Compound, Symmetry, System, Functional, Remark, Calculated lowest direct bandgap [eV], measured
Ag1 I1 O4, "I-42m, #121", +2% biaxial strain in the (001) plane, GW (G0W0 from PBE), -, 2.349, -
Cd3 Mg1 S6 Zn2, "P3m1, #156", "+2% biaxial strain in the (0001) plane, other dimensions held", HSE06@PBE, -, 2.304, -
Al1 As3 Ga3 Sb1, "Cm, #8", -1.6% uniaxial strain along [001], LDA, -, 0.282, -
Al2 O3, "R3m, #160", -3% biaxial strain in the (0001) plane, GW (G0W0 from PBE), -, 7.001, "unstrained Al2 O3 (α (corundum), R-3c): band gap = 9.0 eV (approximate value)"
Ge2 Sc2 Te5, "P-3m1, #164", +0.8% biaxial strain in the (0001) plane, LDA (VWN), -, 0.784, -
AgI, F-43m, "+3% biaxial strain in the (001) plane, other dimensions held", GW (G0W0 from PBE), -, 2.363, "unstrained AgI (zincblende, F-43m): band gap = 2.8 eV"
Al1 N2 Y1, "C2, #5", -, RPBE, -, 2.300, -
Al1 Ga1 O3, "R3c, #161", +1.5% biaxial strain in the (0001) plane, PBE0@PBE, -, 6.120, "Al1 Ga1 O3 (alloy, R-3c): band gap = 6.45 eV (film, XPS energy-loss onset)"
SnGeSSe, -, "sheet, +2% uniaxial strain along a shortest lattice vector", HSE06@PBE, -, 1.534, -
H2 Na2 O1 Se1, "Pm, #6", on the lattice of Na2H2OS, HSE06@PBE, -, 3.982, -
tetragonal PbTiO3, P4mm, -, PBEsol0, -, 4.396, -
TiSn2S2Se4, P3m1, -1% uniaxial strain along [11-20], r2SCAN+rVV10, doubtful: the gap is so narrow that the bands may be crossed or inverted, 0.348, -